Calculated properties

rhombohedral Br12CoSc7 (space group R-3), hafnium-for-scandium substitution (next to 5 Br and 1 Co), Hf doping level: 14.3% by DFT (LDA) → computed widest DOS gap near the Fermi level EF 1.281 eV, computed E_gap (HOMO-LUMO) 0.105 eV
BaZnGe3 (space group I4mm), (100) surface, 9.4 Å film by BLYP → electron work function 2.94 eV
trigonal C2N4NbTi5 (space group P3m1), neutral carbon monovacancy (site 1 of 2), 48-atom supercell, elemental reference states by PET-OMat-S (machine-learned potential) → energy of formation 0.97 eV
tetragonal Fe2Ge2Th (space group I4/mmm) by rVV10 (remark: doubtful: it includes the strain energy of another functional's geometry) → formation enthalpy -0.40 eV per atom
orthorhombic SbSnTi (space group Fddd) by DFT-PBEsol → V/N 21.2 Å3/atom; vs measured: volume = 21.56 Å³/atom (diffraction)
trigonal CHfMoN (space group P31m) by DFT-PBEsol → near-Fermi-level density of states (DOS, window half-width ≈ 0.4 eV) 0.437 states/eV per atom, Hill-averaged shear modulus GH 117.0 GPa, VRH Young's modulus 305.7 GPa, c11 387.9 GPa, c12 219.5 GPa, c13 155.7 GPa
tetragonal AlAs4In3 (space group I-42m), sulfur-for-arsenic substitution, sublattice concentration 1/16 by DFT-r2SCAN → ΔE_sub 0.17 eV
cubic Co2MnTa (110) (space group Fm-3m), 6.2 Å thick film by r2SCAN+rVV10 → electron work function 4.77 eV
tetragonal As2CdSn (space group P-4m2) by PET-OMAD-S (machine-learned potential) → V/N 28.0 Å3/atom
tetragonal RuTa6V (space group I4/mmm) by HISS → near-Fermi-level density of states (DOS, window half-width ≈ 0.4 eV) 0.757 states/eV per atom
orthorhombic IrSiTa (001) (space group Pnma), 14.5 Å thick film by TASK → near-Fermi-level density of states (DOS, window half-width ≈ 0.2 eV) 0.512 states/eV per atom
monoclinic Ge2PdY (space group P2_1/m) by DFT-r2SCAN → V/N 19.4 Å3/atom
orthorhombic Ca2Cl5Rb (space group Immm), neutral copper interstitial, cell size N_atoms = 32 by DFT-PBEsol → total spin magnetic moment of the cell 0.998 μ_B, maximum local spin moment 0.109 μ_B
In2La6N, (111)-oriented film, approximately 12 Å thick, indexed in the ordered unit cell, with Fe on the outermost In sites by DFT-PBEsol (remark: doubtful) → near-Fermi-level density of states (DOS, window half-width ≈ 0.2 eV) 1.519 states/eV per atom
Hf2ZrSe4Te2 (space group Cm) by HSE06+D3 → computed energy band gap 0.40 eV
monoclinic Ag2Cr2S6Sb (space group C2/m) by DFT-HSE06 → maximum local spin moment 2.972 μ_B
Ru4Rh5 (space group I4/mmm) by mBEEF → near-Fermi-level density of states (DOS, window half-width ≈ 0.4 eV) 0.955 states/eV per atom
Sc7RuN8 (space group P4/mmm), far pair by DFT-r2SCAN → near-Fermi-level density of states (DOS, window half-width ≈ 0.4 eV) 0.172 states/eV per atom, degree of spin polarisation around EF -59.27 %, total spin magnetic moment of the cell 1.984 μ_B, maximum local spin moment 0.692 μ_B, binding energy Eb of the defect pair (negative for attraction) 0.314 eV
MgTaIrZn (space group F-43m), (110) surface, 8.9 Å film by DFT-r2SCAN → nearest-neighbor distance averaged over all atoms 2.626 Å, z_max − z_min of the slab's atomic positions 7.345 Å, separation of the closest pair of atoms 2.545 Å
monoclinic Ba2CI2N2 (space group C2/m) by DFT-PBEsol → V/N 28.7 Å3/atom
β-B4CuO7, germanium-for-boron substitution (site 2 of 2), sublattice concentration 1/16 by DFT-PBEsol → total spin magnetic moment of the cell 3 μ_B, maximum local spin moment 0.542 μ_B
KGeF2Cl (space group P21/m), (010) surface, 8.8 Å film by vdW-DF-C09 → CBM depth below vacuum 2.36 eV
tetragonal BeSb2Si (110) (space group I-42d), 8.2 Å thick film by DFT (LDA) → CBM depth below vacuum 4.71 eV
monoclinic O8Si2TiZr (space group Cm), niobium-for-titanium substitution, sublattice concentration 1/4 by DFT-PBEsol → total spin magnetic moment of the cell 1 μ_B, maximum local spin moment 0.222 μ_B